DFT results

Formula	Space group	System	Functional	Remark	Ionization potential [eV]	experiment
Al3PAs2	P3m1	(11-20)-oriented surface, 9.9 Å slab	PBE	-	5.54	-
CsNiCl3	P6_3/mmc	(11-20)-oriented surface, 7.1 Å slab	vdW-DF2	-	5.46	-
Zn2AsI	P3m1	(11-20)-oriented surface, 8.3 Å slab	PBE	-	5.15	-
CdS	P6_3mc	(10-10)-oriented surface, 3.6 Å slab	WC	-	5.84	CdS (phase not stated): ionisation energy = 7.26 eV (photothreshold)
BiSb3Te6	Cm	sheet, 1 layer	PBE+D3(BJ)	-	5.01	-
Ga2SeS	P6_3mc	free-standing 2D crystal, 2 monolayers	r2SCAN+D3(BJ)	doubtful	5.73	-
Mg2ZnO3	-	film with its surfaces parallel to the (001) planes, ≈9-Å-thick layer, film plane {110} in the underlying cubic frame, outermost Mg exchanged for Ca	PBE	-	2.88	-
AgBP2S6	C2	sheet, 3 layers	PW91	-	5.65	-
TiSiC2	P3m1	(11-20)-oriented surface, 8.0 Å slab	r2SCAN	-	4.21	-
WMoO6	Pm	free-standing 2D crystal, 2 monolayers	HSE06@PBE	doubtful	8.77	-
CdSe	-	film with its surfaces parallel to the (10-10) planes, t ≈ 11 Å, outermost Se atoms replaced with Te	PBEsol	-	5.07	-
monoclinic CrCl3	-	free-standing 2D crystal, 2 monolayers	rev-vdW-DF2	-	6.72	-
zinc blende InSb	-	(110)-oriented surface, 11.5 Å slab	MS2	-	4.65	ionisation energy = 4.77 eV (single crystal, (110) face, 300 K, p-type, 5e14 cm-3, photoelectric emission)
InGaO2	-	free-standing 2D crystal	r2SCAN+D3(BJ)	doubtful	7.69	-
β-GeTe	-	(100)-oriented surface, 18.0 Å slab	PBEsol	doubtful: the cells may differ in a second way, such as a distortion that only some of them made, so their differences needn't come from the stated change	4.33	-
Cs2O	-	(11-20) film, about 8 Å thick, with Rb for the outermost Cs	PBE+D3(BJ)	-	1.83	-
3R-WS2	R3m	free-standing 2D crystal, 4 monolayers	HSE06@PBE	doubtful	5.09	WS2 (R3m): ionisation energy = 5.74 eV (film, 1 layer)
In3P2As	P3m1	(11-20)-oriented surface, 4.3 Å slab	r2SCAN+D3(BJ)	-	5.51	-
SnGeSSe	P2_1/m	free-standing 2D crystal, 1-layer slab	rev-vdW-DF2	-	5.00	-
GaAlAs2	Pmn2_1	(110)-oriented surface, 3.6 Å slab	HSE06@PBE	-	5.35	-
BaPbSn2F8	C2/m	free-standing 2D crystal, 1-layer slab	HSE06@PBE	-	6.85	-
Al2NP	R3m	(11-20)-oriented surface, 3.4 Å slab	PW91	-	5.77	-
InP	-	(110) film, about 8 Å thick, with As for the outermost P	HSE06	-	5.35	-
In3GaTe4	Pm	free-standing 2D crystal, 3 monolayers	HSE06@PBE	doubtful	5.18	-
In5GaSe6	Cm	free-standing 2D crystal, 2 monolayers	r2SCAN+D3(BJ)	doubtful	5.95	-
InGa2N3	Cmc2_1	(100)-oriented surface, 15.0 Å slab	HSE06@PBE	-	6.83	-
AlOF	Pmmn	free-standing 2D crystal, 1-layer slab	PBE0@PBE	-	9.63	-
chalcopyrite InGaP2	-	(110)-oriented surface, 8.0 Å slab	PBEsol	-	5.30	-
Y2GeI2	R-3m	free-standing 2D crystal, 2 monolayers	LDA	-	4.72	-
InGaSeTe	P3m1	free-standing 2D crystal, 4 monolayers	LDA	doubtful	4.72	-
Sn2Si3C4Ge	P3m1	(11-20)-oriented surface, 3.4 Å slab	r2SCAN	-	4.87	-
FeAlF5	Immm	(100)-oriented surface, 3.6 Å slab	PBE	-	5.34	-